Computed values

compound	space group	case	functional	average volume per atom [Å³/atom]	experiment
CBr3F	Pnma	at 6 GPa	PET-OMAD-S+D3(BJ) (machine-learned potential)	19.0	-
hexagonal Ta₂GaGe	P6₃/mmc, #194	-	PET-OMat-S (machine-learned potential)	18.3	-
cubic PtSbS	P2₁3, #198	-	PET-MAD-S 1.6 (machine-learned potential)	20.5	-
trigonal V₂TiSi₂C₅	P3m1, #156	-0.5% (0001) biaxial strain	mBEEF	11.2	-
orthorhombic Cu₅Al₇	Amm2, #38	-	HSE06 hybrid DFT	14.1	-
trigonal ordered PtS₀.₆Se₁.₂Te₀.₂	P3m1, #156	-	rev-vdW-DF2	20.1	-
hexagonal UFeGa	P-62m, #189	under uniaxial strain of +1.6% in the [0001] direction	MACE-MPA-0 (machine-learned potential)	16.4	-
trigonal ordered Mg₂Zn₀.₅Hg₀.₅As₂	P3m1, #156	under uniaxial strain of -3% in the [0001] direction	TPSS	20.8	-
tetragonal Ag₂CuGa₂	I4mm, #107	-	vdW-DF3-opt1	15.6	-
monoclinic Bi₂Se₃	P2₁/m, #11	-	optB88-vdW	31.2	Bi2Se3 (R-3m): volume = 28.38 Å³/atom (diffraction)
ZrCuSi	P63/mmc	-	DFT (PBEsol)	15.4	-
Fe7Ni	Pmmm	-1.5% biaxial strain in the (001) plane	DFT (PBEsol)	10.8	-
hexagonal BaRh₂Sn	P6₃/mmc, #194	-	r2SCAN meta-GGA	25.3	-
rhombohedral NbW₂Mo₃Co₇	R3m, #160	-3.6% (0001) biaxial strain	PET-OMat-S (machine-learned potential)	12.3	-
orthorhombic Cu₄Al₃	Immm, #71	-	DFT (PBEsol)	12.8	-
orthorhombic FeCo₄Ni₃	Pmm2, #25	-	SevenNet-0 (machine-learned potential)	10.8	-
monoclinic CuNbO₃	C2/m, #12	-	HSE06 hybrid DFT	14.0	volume = 13.54 Å³/atom (diffraction)
orthorhombic CoPt₆Fe₅	Cmmm, #65	-	PET-OMat-S (machine-learned potential)	13.9	-
orthorhombic SnSeTe	I2₁2₁2₁, #24	-	HSE06 hybrid DFT	37.4	-
monoclinic PbSe₃	P2₁/m, #11	-	rev-vdW-DF2	29.3	-
trigonal HfW₂O₈	P-3m1, #164	-2% (0001) biaxial strain	rev-vdW-DF2	16.4	-
triclinic C₂H₇N₃O₂	P-1, #2	-	rVV10	7.8	volume = 7.98 Å³/atom (293 K, diffraction)
BaAg4Sb2	R-3m	-	r2SCAN meta-GGA	24.8	-
tetragonal LiGaGeSe₄	I-4, #82	-	r2SCAN meta-GGA	24.9	-